First-principles data

ordered SrMg0.25Zn0.75 (space group I4/mmm) / HSE / density of states within about 0.4 eV of the Fermi level: 0.629 states/eV per atom
awaruite (Ni3Fe), substitutional gallium impurity at the nickel site, 1/24 substitution / r2SCAN+rVV10 (remark: doubtful: it includes the strain energy of another functional's geometry) / substitution energy: -0.1 eV
Ga2TeS, sheet / GGA-PBEsol / electron affinity: 4.2 eV
intermetallic Ti6CuAl2 (space group P-62m) / r²SCAN / volume: 16 Å³/atom
CaTiS3 (calcium titanium sulfide) (space group I4/mcm) / HSE / density: 3.057 g/cm³ / mean distance to the nearest neighbour: 2.491 Å / lattice constant a: 6.406 Å / lattice constant c: 9.748 Å / mean distance from S to its 2 nearest neighbours: 2.397 Å
Mn3Ni (space group I4/mmm) / LDA (remark: doubtful: it includes the strain energy of another functional's geometry) / energy of formation: 0.0 eV/atom
MgCdZnO3 (space group P63mc), neutral Cd vacancy, 48-atom cell, from the pure elements / r²SCAN / defect formation energy: 5.1 eV
AlB2-type ZrB2, substitutional gadolinium impurity at the zirconium site, 1/8 substitution / GGA-PBEsol / lattice constant a: 3.170 Å / lattice constant c: 3.549 Å / mean distance from the doped site to its 12 nearest neighbours: 2.580 Å / change in volume per atom: 2.195 %
Hf4VN4 (hafnium vanadium nitride) (space group I4/m) / GGA-PBEsol / volume: 12 Å³/atom
ordered ScCu2Ga1.5Al0.5 (space group P-4m2), substitutional iron impurity at the aluminum site, 1/4 substitution / GGA-PBEsol / substitution energy: 1.4 eV
intermetallic SrMgLaIn (space group F-43m), neutral magnesium on the lanthanum site, vs. pure elements, 32 atoms/cell / MACE-MPA-0 (machine-learned potential) / defect formation energy: 0.6 eV
TiNbCoSi2 (titanium niobium cobalt silicide) (space group C2/m) / r2SCAN+rVV10 / volume: 14 Å³/atom
KCo2Se2 (potassium cobalt selenide) (space group I4/mmm) / HSE12s (remark: doubtful) / volume: 23 Å³/atom
Co9Se8 (cobalt selenide) (space group I4/mmm), neutral cobalt vacancy (7-fold site), supercell of 34 atoms, under selenium-rich conditions / r²SCAN / defect formation energy: -0.2 eV
CaMgLaAg (space group P4mm) / LDA / density of states within about 0.4 eV of the Fermi level: 0.846 states/eV per atom
AgCuIn2Se4 (silver copper indium selenide) (space group I-42m), substitutional sulfur impurity at the selenium site, 1/16 substitution / r²SCAN / lattice constant a: 5.934 Å / lattice constant c: 11.81 Å / mean distance from the doped site to its 4 nearest neighbours: 2.463 Å / change in volume per atom: -0.886 %
L12 MgPt3 / PET-MAD-S 1.6 (machine-learned potential) / energy of formation: -0.6 eV/atom; vs experiment: formation enthalpy -178 kJ/mol (powder, 298 K, solution calorimetry in tin)
CrVP2O8F2 (space group P-1) / r2SCAN0 (remark: doubtful) / calculated widest gap near the Fermi level: 2.069 eV
SrLaAgSe3 (strontium lanthanum silver selenide) (space group P2_1/m), (100) slab, slab thickness = 22.9 Å / LDA (remark: doubtful: it includes the strain energy of another functional's geometry) / surface energy: 0.8 J/m2
BaPdI4O12 (space group P1) / DD-RSH-CAM / calculated widest gap near the Fermi level: 5.454 eV / calculated gap between filled and empty levels: 5.454 eV; vs experiment: band gap 1.97 eV (UV-vis diffuse reflectance)
(110)-oriented BeCN2 surface (space group I-42d), slab thickness = 13.6 Å / HSE / calculated smallest direct gap: 5.744 eV
(10-10)-oriented intermetallic Y3CuGa2Al3 surface (space group P-62m), slab thickness = 12.0 Å / r²SCAN / calculated band gap: 0.0 eV
Ti8PdSi2Sb4 (space group C2), neutral Pd-on-Si antisite, 30-atom cell / GGA-PBEsol (remark: doubtful: it relaxed to a cell whose proportions differ from the given one's by over 8%) / density of states within about 0.4 eV of the Fermi level: 0.919 states/eV per atom
CaWO4 (calcium tungsten oxide) (space group C2/c), substitutional sulfur impurity at the oxygen site, 1/16 substitution / r²SCAN / lattice constant a: 7.612 Å / lattice constant b: 11.62 Å / lattice constant c: 5.357 Å / mean distance from the doped site to its nearest neighbour: 2.199 Å / change in volume per atom: 5.816 %
intermetallic La2AuGa7 (space group P-4m2), neutral lanthanum vacancy, 30-atom simulation cell / r²SCAN / mean outward shift of the defect site's first shell of neighbours: -0.031 Å / largest shift of a host atom: 0.081 Å
SrZn4O5 (strontium zinc oxide) (space group C2/m) / GGA-PBEsol (remark: doubtful) / hole mass (harmonic mean over directions): 0.875 m_e
(101)-oriented intermetallic Ta5Fe surface (space group P4/mmm), slab thickness = 6.0 Å / PBEsol+DMFT / largest lasting moment of a d shell in the paramagnet: 0.606 μB / largest instantaneous moment of a d shell: 1.915 μB / mass enhancement of the quasiparticles: 1.200
TiTa3Nb2C3 (titanium tantalum niobium carbide) (space group P3m1), neutral titanium vacancy, vs. pure elements, 36 atoms/cell / MACE-MPA-0 (machine-learned potential) / defect formation energy: 4.6 eV
Zr3Ni4Si4 (space group Immm) / r²SCAN / calculated band gap: 0.0 eV
NiAg2Cu4 (space group R3m), (11-20) surface, 5.3 Å film / HSEsol / calculated band gap: 0.0 eV
Sc6Sn2Si (scandium tin silicide) (space group P-62m) / SOGGA / density of states within about 0.2 eV of the Fermi level: 1.460 states/eV per atom
ZrPt2Se4Te2 (space group Cm), atomically thin sheet, layer number N = 1 / LDA (remark: doubtful: it includes the strain energy of another functional's geometry) / energy of formation: -0.5 eV/atom